Simulation summary

crystal; space group; experimental value; method; volume [Å³/atom]
Fr2TlRhF6; Fm-3m; -; r²SCAN; 20.1
InGaNAs; Pmc21; -; PBEsol; 18.6
Sn2TiS4TeSe; Cm; -; rVV10; 25.2
Ni4CuSe8; F-43m; -; r2SCAN+rVV10; 18.8
Zr2IrNiGe4; Pm; -; PBEsol; 16.9
Au9Sn; C2/m; -; PBEsol; 17.6
Ni3Sn-type La3Al; P63/mmc; -; SevenNet-0 (machine-learned potential); 30.9
Bi7SbP6Se2; Cm; -; PET-OMat-S (machine-learned potential); 27.1
zircon-type ScVO4; I41/amd; volume = 11.79 Å³/atom (296 K, diffraction); rSCAN; 11.7
TiTa5Ni2; P-4m2; -; HSE12s; 15.9
Li2Ba2SbBi; P-6m2; -; PET-OMat-S (machine-learned potential); 33.2
AlPtPd2; C2/m; -; r²SCAN; 14.6